{"formula": "Cd3SbI3", "sg": "Pm", "xc": "DFT (LDA)", "remark": "doubtful: it includes the strain energy of another functional's geometry", "formation enthalpy [eV per atom]": -0.51}
{"formula": "VCoGe", "sg": "Pnma", "case": "(001) plane strained biaxially by -1.6%", "xc": "DFT-PBEsol", "mean atomic volume [Å³ per atom]": 12.2}
{"formula": "ordered AlP0.5As0.5", "sg": "P-3m1", "xc": "PET-OMat-S (machine-learned potential)", "elastic stiffness coefficient c44 [GPa]": 19.14, "Poisson's ratio (Voigt–Reuss–Hill average)": 0.344, "longitudinal acoustic velocity (polycrystalline average) [km/s]": 5.645, "shear sound speed (polycrystalline) [km/s]": 2.753, "ΘD (elastic) [K]": 354.9}
{"formula": "Cd2SnSiP4", "sg": "I-4", "xc": "SCAN0", "calculated direct gap Eg,dir [eV]": 2.823}
{"formula": "Ir4Rh5Ni", "sg": "P4/mmm", "case": "-1% axial strain in the [001] direction", "xc": "mBEEF", "DOS within ~0.2 eV of EF [states/eV per atom]": 1.133}
{"formula": "TeO2Br2", "sg": "P4/mmm", "xc": "r²SCAN+D3(BJ)", "mean atomic volume [Å³ per atom]": 23.8}
{"formula": "PdAg4Zn4", "sg": "I4/mmm", "xc": "HISS", "DOS within ~0.2 eV of EF [states/eV per atom]": 0.256}
{"formula": "D019 Fe3Ga", "case": "↑↑ spin arrangement", "xc": "DFT (LDA)", "mean atomic volume [Å³ per atom]": 11.0, "expt.": "Fe3Ga (Pm-3m): volume = 12.67 Å³/atom (diffraction)"}
{"formula": "HfPo", "sg": "Fm-3m", "xc": "PBEsol+SOC", "remark": "doubtful", "Fermi-surface average of vF [10⁵ m/s]": 4.692}
{"formula": "Pd3Co", "sg": "P63/mmc", "case": "(0001) plane strained biaxially by -0.75%", "xc": "DFT-PBEsol", "calculated VBM–CBM gap [eV]": 0.00}
{"formula": "Cr4RuIr4", "sg": "Imm2", "xc": "hybrid DFT (HSE06)", "formation enthalpy [eV per atom]": 0.48}
{"formula": "Y2SeO6", "sg": "I-42m", "case": "-3% biaxial strain in the (110) plane, other dimensions held", "xc": "TPSSh", "calculated VBM–CBM gap [eV]": 4.99}
{"formula": "LiAlO2", "sg": "Cm", "xc": "DFT (r2SCAN)", "formation enthalpy [eV per atom]": -2.88, "expt.": "LiAlO2 (phase not stated): formation enthalpy = -1189.6 kJ/mol (298 K)"}
{"formula": "Zr4NbN5", "sg": "R-3m", "xc": "LDA (VWN)", "DOS within ~0.2 eV of EF [states/eV per atom]": 0.336}
{"formula": "In3GaNAs3", "sg": "R3m", "xc": "MACE-MPA-0 (machine-learned potential)", "remark": "without LO-TO splitting", "highest optical phonon frequency at Γ [cm^-1]": 516}
{"formula": "MoSi", "sg": "P213", "xc": "TM", "mean atomic volume [Å³ per atom]": 14.2}
{"formula": "C10H2CuF12O4", "sg": "P-1", "case": "at 2 GPa", "xc": "PBEsol+DMFT", "maximum PM-phase persistent d-shell moment [μB]": 0.830, "max. instantaneous d moment [μB]": 0.932}
{"formula": "Ga3Al2As4Sb", "sg": "Cm", "xc": "PET-OMat-S (machine-learned potential)", "lowest zone-center optical phonon frequency (negative if imaginary) [cm^-1]": 56.08}
{"formula": "HfTiSiGe", "sg": "P21/m", "xc": "PBEsol+SOC", "DOS within ~0.2 eV of EF [states/eV per atom]": 0.383}
{"formula": "LuYMg6", "sg": "P4/mmm", "xc": "DFT-PBEsol", "formation enthalpy [eV per atom]": -0.04}
{"formula": "ReMo2PtSe8", "sg": "P2/m", "xc": "r²SCAN+rVV10", "mean atomic volume [Å³ per atom]": 21.0}
{"formula": "Ru3GaGe2", "sg": "P6/mmm", "case": "P6/mmm ordering, 30% unlike pairs", "xc": "DFT-PBEsol", "remark": "doubtful: a label or description may not fit the structure that was computed", "E_rel (reference: P6/mmm ordering, 60% unlike pairs) [meV per atom]": 81.94}
{"formula": "Cd2Zn3Se3Te2", "sg": "R3m", "case": "pressure: 2 GPa", "xc": "evGW0@r²SCAN", "calculated direct gap Eg,dir [eV]": 1.148}
{"formula": "VSe", "sg": "P63/mmc", "case": "+2.4% [1-100] uniaxial strain, lateral dimensions fixed", "xc": "PBEsol+DMFT", "remark": "not the ground state", "maximum PM-phase persistent d-shell moment [μB]": 2.961, "max. instantaneous d moment [μB]": 3.106}
{"formula": "GeF2O3S2", "sg": "P3121", "xc": "rev-vdW-DF2", "mean atomic volume [Å³ per atom]": 18.0}
{"formula": "C10H10O4S2", "sg": "P-1", "case": "pressure: 2 GPa", "xc": "rVV10", "directionally averaged hole effective mass (harmonic mean) [m_e]": 1.297}
{"formula": "CF4 phase II", "case": "pressure: 1 GPa", "xc": "HSE06+D3", "calculated direct gap Eg,dir [eV]": 12.14}
{"formula": "Cr2Ni2AgAu3", "sg": "Fmmm", "xc": "hybrid DFT (HSE06)", "magnetization M [μB per atom]": 1.41}
{"formula": "Y4C3", "sg": "I-43d", "case": "pressure: 4.5 GPa", "xc": "hybrid DFT (HSE06)", "mean atomic volume [Å³ per atom]": 16.5}
{"formula": "C3H5N5", "sg": "P21/c", "case": "pressure: 4 GPa", "xc": "r²SCAN+D3(BJ)", "remark": "without LO-TO splitting", "highest optical phonon frequency at Γ [cm^-1]": 3209}
{"formula": "Co2Cu", "sg": "P2/m", "xc": "DFT (r2SCAN)", "DOS within ~0.2 eV of EF [states/eV per atom]": 0.666, "electron spin polarization in an energy window around EF [%]": -61.59, "largest atomic spin magnetic moment [μB]": 1.895}
{"formula": "W2Co2NiRh", "sg": "C2", "case": "(001) plane strained biaxially by +0.8%", "xc": "DFT-PBEsol", "DOS within ~0.2 eV of EF [states/eV per atom]": 1.063, "elastic strain energy [meV per atom]": 2.777, "mean biaxial stress (tension positive) [GPa]": 4.360}